Crystal	Space group	System	Method	Remark	Result	experimental value
calcite-type ZnCO3	-	under 10 GPa pressure	optB88-vdW	-	hole mass (harmonic mean over directions) 1.647 m_e	-
CuNi2	I4/mmm, tetragonal	biaxial ε_∥ = +1%, (001) plane	PBEsol	-	strain normal to the (001) plane -1.348 %	-
ZrSnTe4	-	sheet, +1.6% biaxial strain in its plane	PBE	-	energy relative to the unstrained cell 4.109 meV/atom; mean in-plane stress, positive in tension 0.797 N/m	-
NiW3	Pm-3m, cubic	-	PBE	-	density of states within about 0.2 eV of the Fermi level 0.767 states/eV per atom; mean Fermi velocity 5.424 10⁵ m/s	-
CrTi2Zr2N5	Immm, orthorhombic	under uniaxial strain of +1.5% in the [100] direction	PBEsol	-	lattice constant a 3.124 Å; lattice constant b 4.357 Å; lattice constant c 15.27 Å; density 6.393 g/cm³; mean distance to the nearest neighbour 2.141 Å; shortest distance from Cr to its first shell of neighbours 2.159 Å	-
ordered Ba0.5Sr0.5ZrO3	P4/mmm, tetragonal	biaxial ε_∥ = +1%, (001) plane	rigid-ion Morse (force field)	-	volume 14.8 Å³/atom	-
MgCd2PbO4	Amm2	-	HSE06@PBE	-	calculated band gap 1.75 eV	-
white tin (Sn)	-	-	PBEsol	without LO-TO splitting	highest zone-center phonon 132 cm-1	highest zone-centre phonon = 126.6 cm⁻¹ (β-Sn, Γ5 mode, zero-pressure value of fit to pressure data, Raman spectroscopy)
MoTaV2P4	P-6m2, hexagonal	biaxial ε_∥ = -2%, (0001) plane	PBE	-	strain normal to the (0001) plane 1.498 %	-
α-AlPO4	-	under uniaxial strain of +1.5% in the [11-20] direction	LDA	-	electron effective mass 0.51 m_e	-
In2Sc2YN5	Imm2, orthorhombic	biaxial ε_∥ = +0.8%, (001) plane	PBE	-	energy relative to the unstrained cell 1.855 meV/atom; mean in-plane stress, positive in tension 2.837 GPa	-
Ni3IrGeSi3	Pm, monoclinic	-	PET-OMat-S (machine-learned potential)	-	bulk modulus 166 GPa	-
BeGeS3	R3m, rhombohedral	biaxial ε_∥ = -2.4%, (0001) plane	PBE+D3(BJ)	-	energy relative to the unstrained cell 17.81 meV/atom; mean in-plane stress, positive in tension -6.602 GPa	-
NiYO3	R3c, rhombohedral	same cell size and shape as BiNiO3	PBEsol	-	density of states within about 0.2 eV of the Fermi level 0.351 states/eV per atom; spin polarisation near the Fermi level -21.86 %; largest spin moment on one atom 0.513 μB	unstrained NiYO3 (monoclinic perovskite, P21/c): ordered moment = 1.4 μB (for Ni, Ni2+ site of charge-disproportionated structure)
theta-CuGa2	-	-	WC	-	density of states within about 0.2 eV of the Fermi level 0.333 states/eV per atom; mean Fermi velocity 10.82 10⁵ m/s	-
Ga3PAs2	P3m1	+1.5% biaxial strain in the (0001) plane, other dimensions held	optB86b-vdW	-	calculated smallest direct gap 0.269 eV	-
cubic InN	-	biaxial ε_∥ = -2.4%, (001) plane	PBE0	-	calculated smallest direct gap 1.031 eV	unstrained InN (zincblende, F-43m): band gap = 0.61 eV (direct)
HgZnTe2	P3m1	on the lattice of CdZnTe2	PBE	-	lowest optical phonon at the zone centre (negative if imaginary) 23.18 cm⁻¹	-
Nb3HfSe5O3	Pmm2, orthorhombic	-	PBE	-	calculated band gap 0.00 eV	-
ordered Mg0.5Zn0.5O	P3m1, trigonal	under uniaxial strain of +2.4% in the [0001] direction	PBE	-	lowest optical phonon at the zone centre (negative if imaginary) 126.6 cm⁻¹; mean electronic relative permittivity 3.777	-
AlCd3Ni3As	Pmm2, orthorhombic	under 7.5 GPa pressure	PBE	-	volume 15.1 Å³/atom	-
WTeO6	-	two-dimensional crystal	PBE	doubtful	density of states within about 0.2 eV of the Fermi level 0.210 states/eV per atom	-
Al3P2As	Imm2, orthorhombic	-	PW91	doubtful	electron effective mass 0.33 m_e	-
Zn17Ce2	R-3m, rhombohedral	-	PBEsol	doubtful	density of states within about 0.4 eV of the Fermi level 0.834 states/eV per atom; spin polarisation near the Fermi level 49.00 %	-
ScYAl2O6	P4/mmm	-	PBEsol	-	lowest optical phonon at the zone centre (negative if imaginary) -244.8 cm⁻¹; mean electronic relative permittivity 5.545	-
BiHgLi2	F-43m, cubic	same cell size and shape as Li2AuBi	r2SCAN+SOC	-	density of states within about 0.2 eV of the Fermi level 0.583 states/eV per atom; mean Fermi velocity 4.908 10⁵ m/s	-
ReO3-type WO3	-	biaxial ε_∥ = -1%, (110) plane	PBE	-	volume 13.9 Å³/atom	unstrained WO3 (P21/c): volume = 13.24 Å³/atom (diffraction)
ordered NbW0.5Mo0.5S4	Cm, monoclinic	biaxial ε_∥ = -1.2%, (100) plane	PBE+D3(BJ)	-	longest distance from Mo to its first shell of neighbours 2.409 Å; strain normal to the (100) plane 0.393 %	-
Ge3C	Cm, monoclinic	-	PET-OMAD-S (machine-learned potential)	-	shear modulus (Hill average) 58.64 GPa; Young's modulus (Hill average) 147.3 GPa	-
ZrVCN	P4/mmm	-	PBE	doubtful	density of states within about 0.2 eV of the Fermi level 0.632 states/eV per atom; mean Fermi velocity 4.277 10⁵ m/s	-
antifluorite Li2S	Fm-3m	-	PET-OMAD-S+D3(BJ) (machine-learned potential)	-	shear modulus (Hill average) 36.66 GPa; Young's modulus (Hill average) 86.38 GPa; elastic constant C11 90.60 GPa; elastic constant C12 21.75 GPa; elastic constant C44 38.24 GPa; Poisson's ratio (Hill average) 0.178	-
Bi12Fe4Ho	Immm, orthorhombic	-	PBE	-	lattice constant a 9.655 Å; lattice constant b 9.662 Å; lattice constant c 9.684 Å	-